With optB88-vdW, we obtain for calcium ferrite-type strontium indate a formation energy from the elements of -2.21 eV atom⁻¹.
Calculations on BeAl6O10 in P21/c with revPBE yield a cell volume per atom of 9.1 Å^3/atom.
Calculations on antifluorite disodium oxide with r²SCAN yield a cohesive energy E_coh of 3.03 eV atom⁻¹. Experimentally, Na2O (Fm-3m) has a cohesive energy of 210.8 kcal/mol, or 3.047 eV per atom (atomization energy per formula unit).
Calculations on chalcopyrite CuAlS2 in I-42d with HSEsol yield a calculated smallest direct band-gap energy E_g,dir of 3.07 eV. As measured, it has a band gap of 3.5 eV (chalcopyrite, 298 K).
Calculations on Ba2TiO4 in P21/c with vdW-DF3-opt2 yield a lattice parameter along the a axis of 6.120 Å, a lattice constant b of 7.657 Å, a c-axis length of 11.813 Å and a β of 117.43 deg.
With optB86b-vdW, we obtain for Na3WO4Cl in P4/nmm a cell volume per atom of 16.7 Å^3/atom. As measured, it has a volume of 16.83 Å³/atom (293 K, diffraction).
Calculations on BiMn2O5 (bismuth manganese oxide) in #55 with r2SCAN+U (remark: in its own antiferromagnetic order) yield a magnetic moment per atom of 0.00 μB per atom.
With RPBE, we obtain for C15 LaPt2 in Fd-3m a lattice parameter along the a axis of 7.919 Å. Experimentally, LaPt2 (Fd-3m) has a = 7.781 Å (diffraction).
Calculations on Cs2CuCl4 (cesium tetrachlorocuprate(II)) in #62 with optB88-vdW yield a m_spin(Cu) of 0.49 μB.
Calculations on hafnium tin carbide MAX phase with vdW-DF3-opt2 yield an incompressibility of 147 GPa. In the lab, it shows a bulk modulus of 169 GPa (MAX phase).
Calculations on cubic perovskite strontium germanate with HSE yield a calculated VBM–CBM gap of 2.08 eV. In the lab, SrGeO3 (Pm-3m) shows a band gap of 2.7 eV (cubic perovskite).
Calculations on Bi4Ge3O12 in I-43d with GGA-PBEsol yield a shear modulus of a randomly oriented polycrystal of 43.1 GPa, a Young's modulus of a randomly oriented polycrystal of 103 GPa, an isotropic Poisson's ratio of 0.194, a C11 of 117 GPa, a C12 of 25.4 GPa and a C13 of 25.4 GPa. Experiment gives it a C11 of 115.8 GPa (single crystal, 298 K) and a C12 of 27 GPa (single crystal, 298 K).
With HSE, we obtain for VCl3 in R-3 a magnetic moment per atom of 0.50 μB per atom.
Calculations on Ti4Ni2O in Fd-3m with revPBE yield an incompressibility of 162 GPa.
Calculations on TlTaS3 in Pnma with RPBE (remark: it relaxed far from the starting structure) yield a formation energy from the elements of -0.78 eV atom⁻¹.
Calculations on RbSb in P212121 with r2SCAN0 yield a formation energy from the elements of -0.61 eV atom⁻¹. Measurements on RbSb (P212121) find a formation enthalpy of -100 kJ/mol (298.15 K, National Bureau of Standards selected value).
Calculations on Heusler MnFe2Si with AM05 yield a formation energy from the elements of -0.41 eV atom⁻¹.
Calculations on perovskite KCoF3 in Pm-3m with AM05 (remark: the same as without the splitting, since it is a metal in AM05) yield a highest zone-center phonon frequency with LO-TO splitting of 409 cm⁻¹.
With vdW-DF-cx, we obtain for SnF4 (tin tetrafluoride) in #139 a cell volume per atom of 13.8 Å^3/atom. When it is measured, the volume is 13.01 Å³/atom (diffraction).
Calculations on CeCoIn5 intermetallic in #123 with RPBE yield a C33 of 108 GPa, a C44 of 32.4 GPa and a C66 of 41.3 GPa.
With r2SCAN+D4, we obtain for trigonal tellurium in #152 a lattice parameter along the a axis of 4.512 Å and a c-axis length of 5.929 Å. Experiment gives it a = 4.45, c = 5.95 Å (hexagonal, helical chains, 295 K).
Calculations on rock salt nickel(II) oxide (at the r2SCAN+U geometry) with HSE yield a calculated smallest direct band-gap energy E_g,dir of 4.99 eV. When NiO (R-3m) is measured, the band gap is 4.0 eV (powder, O K-edge x-ray emission and absorption).
With r2SCAN0, we obtain for B2 cesium iodide (remark: of the electrons alone, at long wavelengths) a real part of the refractive index of 1.73 and an optical anisotropy Δn of 0.000. Experimentally, it has a refractive index of 1.74 (mid-IR optics).
Calculations on K3GdF6 (potassium gadolinium fluoride) in #14 with BLYP (remark: without LO-TO splitting) yield a highest optical phonon frequency at Γ of 430 cm⁻¹.
With PBE+D3, we obtain for EuB6 (europium hexaboride) in #221 a cell volume per atom of 10.0 Å^3/atom. Experiment gives it a volume of 10.51 Å³/atom (diffraction).
With PBE0, we obtain for portlandite slaked lime a formation energy from the elements of -1.95 eV atom⁻¹. In the lab, Ca(OH)2 (P-3m1) shows a formation enthalpy of -235.8 kcal/mol, or -2.045 eV/atom (portlandite, 298 K).
With revTPSS, we obtain for fcc calcium a P-wave velocity of 4.30 km/s, a shear-wave speed of 2.37 km/s and a Debye characteristic temperature of 219 K. When it is measured, the longitudinal speed of sound is 4.39 km/s, the transverse speed of sound is 2210 m/s, or 2.21 km/s (fcc (A1), 348 K) and the Debye temperature is 220 K (calorimetric, from specific heat between 1/3 and 2/3 of theta).
Calculations on Pd2MnSn intermetallic in #225 with GGA-PBEsol yield a m_spin(Mn) of 3.85 μB. Experimentally, Pd2MnSn (Fm-3m) has an ordered moment of 4.2 μB (for Mn).
With AM05, we obtain for skutterudite Fe4CeP12 a C33 of 395 GPa, a C44 of 137 GPa and a C66 of 137 GPa.
Calculations on CeRh3 intermetallic in #221 with PBE+D3 yield a cell volume per atom of 16.1 Å^3/atom. Experimentally, it has a volume of 16.28 Å³/atom (diffraction).
With RPBE, we obtain for BaSn5 intermetallic in #191 a formation energy from the elements of -0.27 eV atom⁻¹.
With optB88-vdW, we obtain for LiV3O8 (lithium trivanadate) in #11 a cell volume per atom of 11.3 Å^3/atom. In experiments on LiV3O8 (P21/m), the volume is 11.48 Å³/atom (diffraction).